Simulation summary

According to revTPSS, AlB$_{3}$N$_{4}$ [Pmm2, #25] has a computed direct band gap of 2.578 eV.
According to DFT (PBE), V$_{2}$O$_{5}$ [I4/mmm, #139] (at p = 5 GPa) has an atomic volume of 15 Å³/atom. As measured, V2O5 (Pmmn) at ambient pressure has a volume of 12.80 Å³/atom (292 K, diffraction).
According to DFT-LDA, YSc2N3 [C2/m] (-0.75% uniaxial strain along [010]) has an a-axis length of 16.82 angstrom, a lattice parameter b of 3.208 angstrom, a cell length c of 5.610 angstrom, a D$_{calc}$ of 5.140 g/cm^3, a mean nearest-neighbor separation of 2.249 angstrom and a smallest first-neighbour distance of scandium of 2.229 angstrom.
At the DFT (PBEsol) level, CaGa$_{2}$S$_{4}$ [Cccm, #66] ([100] axis strained uniaxially by +0.75%) shows an a-axis length of 6.014 angstrom, a lattice parameter b of 9.960 angstrom, a cell length c of 10.02 angstrom, a D$_{calc}$ of 3.407 g/cm^3, a mean nearest-neighbor separation of 2.371 angstrom and a smallest first-neighbour distance of calcium of 2.951 angstrom.
According to BLYP, Sr$_{4}$PtO$_{6}$ [R-3c, #167] has a computed direct band gap of 2.280 eV.
According to DFT (PBE), CdCo2O3 [C2/m] (+2% biaxial strain in the (001) plane) has a D(E) averaged from about 0.4 eV below to about 0.4 eV above E$_{F}$ of 0.592 states/eV per atom, a highest spin moment of any atom of 2.362 μB, an energy relative to the unstrained structure of 5.453 meV per atom and an average in-plane stress (σ$_{xx}$ + σ$_{yy}$)/2 (tensile > 0) of 4.506 GPa.
At the MACE-MPA-0 (machine-learned potential) level, BiO$_{2}$ [P4$_{2}$/mnm, #136] (rutile-type starting structure) shows a formation energy from the elements of -1.2 eV atom⁻¹.
At the revPBE level, a sheet of WS$_{2}$ (biaxially strained in plane by +3%) shows an energy relative to the unstrained structure of 26.88 meV per atom and an average in-plane stress σ$_{2D}$ (+ tensile, − compressive) of 4.566 N/m.
At the GFN1-xTB (tight binding) level, B$_{4}$NP$_{2}$As [Amm2, #38] (at p = 4 GPa) shows a computed direct band gap of 0.725 eV.
According to HSE06@PBE, HfZr2O6 [Immm] has a computed VBM–CBM gap of 5.5 eV.
According to mBJ, Pb$_{2}$SrTi$_{3}$O$_{9}$ [Amm2, #38] has a computed VBM–CBM gap of 2.6 eV.
At the PW91+U level, Mn$_{3}$NCl$_{3}$ [Pm-3m, #221] (in the unit cell of Mg$_{3}$NCl$_{3}$) shows a highest spin moment of any atom of 4.617 μB.
According to DFT (PBE), rock salt LaBi has a D(E) averaged from about 0.2 eV below to about 0.2 eV above E$_{F}$ of 0.137 states/eV per atom, a G$_{VRH}$ of 26.03 GPa, a VRH-averaged elastic modulus E of 65.99 GPa, a C$_{11}$ of 115.2 GPa, a C$_{12}$ of 13.41 GPa and a C$_{44}$ of 16.03 GPa.
According to PET-OMat-S (machine-learned potential), SrAl$_{4}$ [I4/mmm, #139] has an atomic volume of 22 Å³/atom.
According to DFT (PBEsol), PdCs2I2F4 [C2/m, no. 12] (uniaxial strain ∥ [010]: +1%) (remark: doubtful) has a conduction-band effective mass of 0.19 mₑ.
At the HSE06@PBE level, a sheet of AgBiCl$_{4}$ (uniaxial ε = +4% along the shortest lattice translation) shows a computed VBM–CBM gap of 2.9 eV.
At the PET-MAD-S 1.6+D3(BJ) (machine-learned potential) level, GeSSe [P3m1, #156] shows a formation energy from the elements of -0.3 eV atom⁻¹.
According to DFT (PBEsol), YScAlN3 [Imm2] has a D$_{calc}$ of 4.905 g/cm^3, a mean nearest-neighbor separation of 2.153 angstrom, an a-axis length of 3.142 angstrom, a lattice parameter b of 4.630 angstrom, a cell length c of 9.442 angstrom and an average distance from the Al site to its 6 nearest neighbors of 2.189 angstrom.
At the DFT (PBE) level, Cd2ZnS2Se [P3m1] (+1.5% biaxial strain in the (0001) plane) shows a direction-averaged hole mass m$_{h}$ (harmonic mean) of 0.324 mₑ.
According to DFT (PBEsol), Co6TiSiGe5 [P6mm] (-1.5% uniaxial strain along [0001]) has a net magnetization of 0.0 Bohr magnetons per atom.
At the DFT-LDA level, Ti$_{3}$Ir$_{3}$GeSi$_{2}$ [P-62m, #189] shows a formation energy from the elements of -0.9 eV atom⁻¹.
At the DFT (PBEsol) level, InGaAlSb$_{3}$ [Imm2, #44] (+2% equibiaxial strain in (100)) shows an atomic volume of 32 Å³/atom.
According to DFT (PBEsol), c-Si has a v$_{L}$ (polycrystal) of 8.691 km s⁻¹, an isotropic aggregate V$_{S}$ of 5.140 km s⁻¹ and a Debye temperature derived from elastic moduli of 623.9 K. Experiment gives it a longitudinal speed of sound of 9 km/s (293 K), a transverse speed of sound of 5.344 km/s (cubic, 0 K) and a Debye temperature of 625 K (diamond type).
According to PW91, tetragonal ZrOS [P4/nmm, #129] ([110] axis strained uniaxially by +3%) has a computed VBM–CBM gap of 0.8 eV.